First-principles data

6H-ZnS (P63mc), (10-10) surface, 10.9 Å film / WC / calculated band gap: 0.94 eV [measured: bulk ZnS (6H, P63mc): band gap = 3.84 eV]
TiSnS4 (C2/m) / r2SCAN meta-GGA / calculated band gap: 0.00 eV
zinc-blende ZnSe (F-43m), (110) surface, 10.0 Å film / HSEsol / calculated band gap: 2.83 eV [measured: bulk ZnSe (F-43m): band gap = 2.8 eV (bulk)]
trigonal tellurium / HSEsol / calculated band gap: 0.50 eV [measured: band gap = 0.33 eV]
ZnO (zinc monoxide), film, in (100) orientation,, thickness ~11 Å, Mg replacing the outermost Zn atoms / GGA-PBEsol / calculated band gap: 1.36 eV
Sb2S3 (diantimony trisulfide) (Pnma) / HSE06@PBE / calculated band gap: 1.72 eV [measured: band gap = 1.78 eV (direct)]
w-boron nitride / HSE06@PBE / calculated band gap: 6.58 eV [measured: BN (hexagonal (α-BN), P63/mmc): band gap = 6.0 eV (approximate)]
MnP (manganese monophosphide), film, in (001) orientation,, around 9 Å in thickness / PW91 / calculated band gap: 0.00 eV